FeSi-type CrGe (at 9 GPa) was studied in HSE, where its net magnetic moment μ equals 1.00 μ_B/atom.

intermetallic Gd2Cu2AlGa5 in Amm2 was studied in HISS, where its net magnetic moment μ equals 1.42 μ_B/atom.

vanadium silver telluride (V2AgTe4) in P3m1 was studied in rev-vdW-DF2, where its net magnetic moment μ equals 0.08 μ_B/atom.

intermetallic Ir3Co4 in Immm was studied in DFT-LDA, where its net magnetic moment μ equals 0.39 μ_B/atom.

intermetallic Ir5CoAl4 in P4/mmm was studied in BEEF-vdW, where its net magnetic moment μ equals 0.29 μ_B/atom.

Within GGA-PBEsol, Co7Ag in P-6m2 (+2.4% uniaxial strain along [11-20], other dimensions held) is found to have a net magnetic moment μ of 1.44 μ_B/atom.

Within SCAN+rVV10, cobalt germanide (Co5Ge) in P-3m1 (at 10 GPa) is found to have a net magnetic moment μ of 1.40 μ_B/atom.

Within rev-vdW-DF2+SOC, intermetallic CoAu5 in P4/mmm is found to have a net magnetic moment μ of 0.29 μ_B/atom.

Within HSE, CsCrSO6 in P312 (on the lattice of CsMoSO6) is found to have a net magnetic moment μ of 0.11 μ_B/atom.

intermetallic NbRu4Co3 in Cmm2 (at 1.5 GPa) was studied in GGA-PBEsol, where its net magnetic moment μ equals 0.11 μ_B/atom.

manganese telluride (MnTe) in P63/mmc (+2% biaxial strain in the (0001) plane) was studied in DFT-LDA, where its net magnetic moment μ equals 0.00 μ_B/atom.

Within GGA-PBEsol, BaGd2S3 in C2/m is found to have a net magnetic moment μ of 0.00 μ_B/atom.

Within r²SCAN, uranium gold antimonide (UAuSb2) in P4/nmm is found to have a net magnetic moment μ of 0.00 μ_B/atom. Experimentally, UAuSb2 (P4/nmm) has a saturation moment per atom of 0.2 μB (1.9 K, spontaneous magnetization).

Co6BSiGe in P-6 (spins ferromagnetic) was studied in WC, where its net magnetic moment μ equals 0.48 μ_B/atom.

Within r²SCAN, sodium iron ruthenium selenide (Na2FeRuSe6) in R-3 is found to have a net magnetic moment μ of 0.28 μ_B/atom.

nickel vanadium oxide (NiVO4) in P2/c (-2.25% uniaxial strain along [010], other dimensions held) was studied in GGA-PBEsol, where its net magnetic moment μ equals 0.15 μ_B/atom.